hafnium disulphide (HfS2), atomically thin sheet, on the lattice of PtS2
functional: PBEsol
lowest optical phonon frequency at Γ (imaginary shown as negative): 154.5 cm⁻¹

t-hafnium dioxide, +1.5% biaxial strain in the (110) plane
functional: HSE06@PBE
computed minimum direct band gap: 6.489 eV
experiment: unstrained HfO2 (monoclinic, P21/c): smallest direct gap = 5.61 eV (powder, 300 K, diffuse reflectance)

TaNbFe4Ga2 (R-3m)
functional: MACE-MPA-0 (machine-learned potential)
lowest optical phonon frequency at Γ (imaginary shown as negative): 118.7 cm⁻¹

Ga5AlN6 (Cm), at 2.5 GPa
functional: BLYP+D3(BJ)
V/N: 11 Å³ per atom

TaMoS4 (Pm)
functional: LDA
electronic density of states near the Fermi level (within about 0.2 eV): 0.452 states/eV per atom

MgSn2GeO4 (Cm), at 2 GPa
functional: rev-vdW-DF2
conduction-band effective mass: 1.93 m_e

ZrWTe8 (P422)
functional: MACE-MPA-0 (machine-learned potential)
remark: without LO-TO splitting
ω_max(Γ): 176 cm⁻¹

Al4C2Ge (R3m)
functional: LDA
computed E_g: 0.0 eV

cadmium(II) sulfide (CdS) (P63mc), +1% biaxial strain in the (10-10) plane, other dimensions held
functional: LDA
computed minimum direct band gap: 0.820 eV
experiment: unstrained CdS (sphalerite, F-43m): band gap = 2.42 eV (298 K)

vanadium digermanide (VGe2) (I4/mmm), at 3 GPa
functional: PBEsol
lowest optical phonon frequency at Γ (imaginary shown as negative): 181.2 cm⁻¹

CaGaAl2As (P3m1), -1% uniaxial strain along [0001]
functional: PBE
V/N: 22 Å³ per atom

Cd4As2S (P3m1)
functional: PBEsol
V/N: 29 Å³ per atom

Hf2ZrS6 (C2/m)
functional: HSE06@PBE
computed E_g: 1.7 eV

zinc-blende indium(III) phosphide (F-43m)
functional: GFN1-xTB (tight binding)
V/N: 27 Å³ per atom
experiment: volume = 25.41 Å³/atom (diffraction)

Al4Br7 (R-3m)
functional: r2SCAN
volumetric mass density: 3.132 g/cm³
⟨d_NN⟩: 2.541 Å
a-axis lattice constant: 7.346 Å
c: 45.41 Å
first-shell ⟨d⟩ at the Al site: 2.830 Å

BaCaMg2O4 (P4/mmm)
functional: PBEsol
m_h* (harmonic average over directions): 0.941 m_e

Ag5CuSn2 (Pmm2), +2.4% uniaxial strain along [100]
functional: WC
electronic density of states near the Fermi level (within about 0.2 eV): 0.268 states/eV per atom

ZrN (Fm-3m), on the lattice of TiN
functional: PBE
electronic density of states near the Fermi level (within about 0.2 eV): 0.255 states/eV per atom
average band velocity magnitude at E_F: 12.31 10⁵ m/s
Hill shear modulus: 241.3 GPa
Young's modulus (Voigt–Reuss–Hill average): 641.2 GPa
C11: 1380 GPa
C12: 246.5 GPa
experiment: unstrained ZrN (NaCl type, Fm-3m): shear modulus = 159 GPa; unstrained ZrN (fcc, Fm-3m): Young's modulus = 510 GPa

CuCoCrF6 (P42nm)
functional: PBE+U
maximum local spin moment: 3.120 Bohr magnetons

TlLuTe2 (R-3m), on the lattice of TlSbTe2
functional: PET-OMat-S (machine-learned potential)
Hill shear modulus: 17.88 GPa
Young's modulus (Voigt–Reuss–Hill average): 44.49 GPa
C11: 53.28 GPa
C12: 14.84 GPa
C13: 20.13 GPa
C33: 44.09 GPa

Sb4Se5S, atomically thin sheet, +1.6% uniaxial strain in its plane, at right angles to a shortest lattice vector, other dimensions held
functional: PBE0@PBE
E_vac − E_CBM: 4.2 eV

Pt4S3Se3Te2 (Pm)
functional: rSCAN
remark: doubtful: it includes the strain energy of another functional's geometry
formation energy from the elements: -0.4 eV per atom

HfZrMo2O8 (C222)
functional: BLYP
electronic density of states near the Fermi level (within about 0.4 eV): 0.360 states/eV per atom
spin polarization around the Fermi energy: 71.71 %
maximum local spin moment: 0.964 Bohr magnetons

CoNi4Cu5 (P-6m2), -1.5% biaxial strain in the (0001) plane
functional: EAM (force field)
strain energy E_s: 5.650 meV/atom
average in-plane normal stress (+ tensile, − compressive): -5.495 GPa

SnSi5 (P3m1)
functional: PBE
remark: without LO-TO splitting
ω_max(Γ): 477 cm⁻¹

InCuNiSn (Pmn21)
functional: PBE
electronic density of states near the Fermi level (within about 0.2 eV): 0.391 states/eV per atom

SbAlPAs (Pmm2)
functional: PET-OMat-S (machine-learned potential)
V/N: 23 Å³ per atom

MnZnOS (P3m1), -1.5% uniaxial strain along [0001]
functional: PBE+U
maximum local spin moment: 4.511 Bohr magnetons

In2AlN3 (Cmc21)
functional: HSE06
computed minimum direct band gap: 1.922 eV

rutile MnF2 (P42/mnm)
functional: PBEsol
maximum local spin moment: 4.416 Bohr magnetons
experiment: ordered moment = 5 μB (rutile, for Mn)

orthorhombic perovskite barium titanium oxide
functional: B3LYP
computed minimum direct band gap: 4.352 eV
experiment: BaTiO3 (tetragonal, P4mm): smallest direct gap = 3.05 eV (single crystal, 298 K, from k^2 extrapolation, optical absorption edge)

CrMn22B3C3 (R3m)
functional: PBE
computed E_CBM − E_VBM over the mesh k-points only (may exceed the true E_g, taken as 0 if below 0.1 eV): 0.00 eV